Calculated properties

At the DFT (PBEsol) level, B27-titanium monoboride ((001) plane strained biaxially by +0.8%) shows a unit cell dimension a of 6.109 Å, a length of lattice vector b of 3.058 Å, a lattice parameter c of 4.514 Å, a ρ of 4.621 g cm⁻³, a mean nearest-neighbor separation of 2.080 Å and a minimum first-shell distance around Ti of 2.344 Å. Measurements on TiB (Pnma) find a = 6.12, b = 3.06, c = 4.56 Å (diffraction, on the paper's own axes). Measurements on unstrained TiB (Pnma) find a density of 4.565 g/cm³ (X-ray density).
According to PBE+D3(BJ), ReMoS₄ [#187] (under 0.5 GPa pressure) has a unit cell dimension a of 3.131 Å, a lattice parameter c of 11.87 Å, a ρ of 6.763 g cm⁻³, a mean nearest-neighbor separation of 2.397 Å, a minimum first-shell distance around S of 2.396 Å and a distance from S to its farthest first-shell neighbor of 2.397 Å.
According to DFT (PBEsol), InScN₂ [#166] (under uniaxial strain of -0.75% in the [0001] direction) has a unit cell dimension a of 3.254 Å, a lattice parameter c of 15.43 Å, a ρ of 6.612 g cm⁻³, a mean nearest-neighbor separation of 2.258 Å, a minimum first-shell distance around N of 2.239 Å and a distance from N to its farthest first-shell neighbor of 2.316 Å.
According to DFT (PBE), palladium (Pd) has a unit cell dimension a of 3.941 Å, a ρ of 11.55 g cm⁻³, a mean nearest-neighbor separation of 2.786 Å, a minimum first-shell distance around Pd of 2.786 Å and a distance from Pd to its farthest first-shell neighbor of 2.786 Å. Experimentally, Pd (Fm-3m) has a = 3.89 Å (fcc, 298 K) and a density of 11.9 g/cm³ (native mineral).
According to PBE+D3(BJ), VMoS₄ [#187] ((0001) plane strained biaxially by -1.6%) has a unit cell dimension a of 3.094 Å, a lattice parameter c of 11.89 Å, a ρ of 4.633 g cm⁻³, a mean nearest-neighbor separation of 2.358 Å, a minimum first-shell distance around S of 2.329 Å and a distance from S to its farthest first-shell neighbor of 2.387 Å.
According to DFT (PBEsol), MnHfGe [#189] (under uniaxial strain of +1.5% in the [0001] direction) has a unit cell dimension a of 6.494 Å, a lattice parameter c of 3.823 Å, a ρ of 10.92 g cm⁻³, a mean nearest-neighbor separation of 2.560 Å, a minimum first-shell distance around Mn of 2.456 Å and a distance from Mn to its farthest first-shell neighbor of 3.037 Å. Measurements on unstrained MnHfGe (P-62m) find a = 6.699, c = 3.803 Å.
According to DFT (PBE), strontium bromoiodide (SrIBr) [#129] has a unit cell dimension a of 5.506 Å, a lattice parameter c of 7.747 Å, a ρ of 4.164 g cm⁻³, a mean nearest-neighbor separation of 3.341 Å, a minimum first-shell distance around I of 3.450 Å and a distance from I to its farthest first-shell neighbor of 3.893 Å.
According to DFT (PBEsol), WMoAl10 [P312] (+2% biaxial strain in the (0001) plane) has a unit cell dimension a of 4.980 Å, a lattice parameter c of 8.761 Å, a ρ of 4.851 g cm⁻³, a mean nearest-neighbor separation of 2.742 Å, a minimum first-shell distance around W of 2.741 Å and a distance from W to its farthest first-shell neighbor of 2.875 Å.
According to DFT (PBE), a sheet of MoTe2 has a unit cell dimension a of 3.452 Å, a length of lattice vector b of 6.361 Å, a mean nearest-neighbor separation of 2.741 Å, a thickness d from the bottommost to the topmost atom of 4.128 Å, a minimum first-shell distance around Mo of 2.700 Å and a distance from Mo to its farthest first-shell neighbor of 2.889 Å.
At the DFT (PBE) level, Ti₂CN [#156] (under uniaxial strain of -1.2% in the [0001] direction) shows a unit cell dimension a of 3.044 Å, a lattice parameter c of 14.70 Å, a ρ of 5.139 g cm⁻³, a mean nearest-neighbor separation of 2.129 Å, a minimum first-shell distance around Ti of 2.115 Å and a distance from Ti to its farthest first-shell neighbor of 2.170 Å.
According to DFT (PBEsol), Ti₅Ge₃ [#193] (under uniaxial strain of +1.5% in the [0001] direction) has a unit cell dimension a of 7.481 Å, a lattice parameter c of 5.226 Å, a ρ of 5.995 g cm⁻³, a mean nearest-neighbor separation of 2.574 Å, a minimum first-shell distance around Ge of 2.561 Å and a distance from Ge to its farthest first-shell neighbor of 3.089 Å. Measurements on unstrained Ti5Ge3 (D8_8, P63/mcm) find a = 7.563, c = 5.228 Å.
At the DFT (PBEsol) level, YScN2 [P4/mmm] shows a unit cell dimension a of 3.315 Å, a lattice parameter c of 4.674 Å, a ρ of 5.232 g cm⁻³ and a mean nearest-neighbor separation of 2.337 Å.
At the DFT (PBEsol) level, TaNbC2 [R-3m] (+2.4% biaxial strain in the (0001) plane) shows a unit cell dimension a of 3.218 Å, a lattice parameter c of 15.14 Å, a ρ of 10.92 g cm⁻³, a mean nearest-neighbor separation of 2.242 Å, a minimum first-shell distance around Nb of 2.255 Å and a distance from Nb to its farthest first-shell neighbor of 2.255 Å.
According to DFT (r2SCAN), In2TeS [Fmmm] (+1.6% uniaxial strain along [001]) has a unit cell dimension a of 6.967 Å, a length of lattice vector b of 11.70 Å, a lattice parameter c of 11.96 Å, a ρ of 5.309 g cm⁻³, a mean nearest-neighbor separation of 2.827 Å and a minimum first-shell distance around S of 2.507 Å.
At the PBE+U level, V₂Mn₂MgO₈ [#38] shows a unit cell dimension a of 6.503 Å, a length of lattice vector b of 5.838 Å and a lattice parameter c of 8.910 Å.
At the DFT (PBEsol) level, Sn₂Cu₂AuAg₃ [#38] ((001) plane strained biaxially by -2.25%) shows a unit cell dimension a of 4.493 Å, a length of lattice vector b of 5.785 Å, a lattice parameter c of 10.27 Å, a ρ of 11.01 g cm⁻³, a mean nearest-neighbor separation of 2.768 Å and a minimum first-shell distance around Cu of 2.686 Å.
At the DFT (PBEsol) level, PbCu₂GeSe₄ [#82] shows a unit cell dimension a of 5.782 Å, a lattice parameter c of 11.87 Å, a ρ of 6.050 g cm⁻³ and a mean nearest-neighbor separation of 2.475 Å.
According to DFT (PBE), CoPtOSe [#160] (under uniaxial strain of +2.25% in the [11̄00] direction) has a unit cell dimension a of 3.188 Å, a lattice parameter c of 19.94 Å, a ρ of 10.07 g cm⁻³, a mean nearest-neighbor separation of 2.075 Å, a minimum first-shell distance around Pt of 1.994 Å and a distance from Pt to its farthest first-shell neighbor of 1.994 Å.
According to DFT (PBEsol), Hg2O [Pn-3m] has a unit cell dimension a of 5.148 Å, a ρ of 10.16 g cm⁻³ and a mean nearest-neighbor separation of 2.229 Å.
At the DFT (PBEsol) level, LiInO2 [I41/amd] (at 10 GPa) shows a unit cell dimension a of 4.284 Å, a lattice parameter c of 8.720 Å, a ρ of 6.383 g cm⁻³, a mean nearest-neighbor separation of 2.142 Å, a minimum first-shell distance around In of 2.142 Å and a distance from In to its farthest first-shell neighbor of 2.152 Å. In the lab, LiInO2 (tetragonal, α-LiFeO2 type, I41/amd) at ambient pressure shows a = 4.316, c = 9.347 Å (X-ray diffraction).
According to DFT (PBEsol), WC₃O₈ [#5] (under 16 GPa pressure) has a unit cell dimension a of 5.317 Å, a length of lattice vector b of 5.817 Å, a lattice parameter c of 6.481 Å, a ρ of 5.772 g cm⁻³, a mean nearest-neighbor separation of 1.422 Å and a minimum first-shell distance around W of 1.941 Å.
According to DFT (PBE), double perovskite RuLa₂LiO₆ (under uniaxial strain of -0.75% in the [010] direction) (remark: not the ground state) has a unit cell dimension a of 5.573 Å, a length of lattice vector b of 5.736 Å, a lattice parameter c of 9.644 Å, a ρ of 6.351 g cm⁻³, a mean nearest-neighbor separation of 2.071 Å and a minimum first-shell distance around Ru of 1.968 Å. When RuLa2LiO6 (P21/c) is measured, a = 5.556, b = 5.598 Å (powder, 300 K, neutron diffraction, on the paper's own axes).
At the PBE+U level, Al₃NiGd₂ [#194] shows a unit cell dimension a of 5.592 Å and a lattice parameter c of 8.574 Å.
At the DFT (r2SCAN) level, MoZr₄C₅ [#166] (under uniaxial strain of +0.8% in the [0001] direction) shows a unit cell dimension a of 3.272 Å, a lattice parameter c of 40.45 Å, a ρ of 6.918 g cm⁻³, a mean nearest-neighbor separation of 2.308 Å, a minimum first-shell distance around Mo of 2.241 Å and a distance from Mo to its farthest first-shell neighbor of 2.241 Å.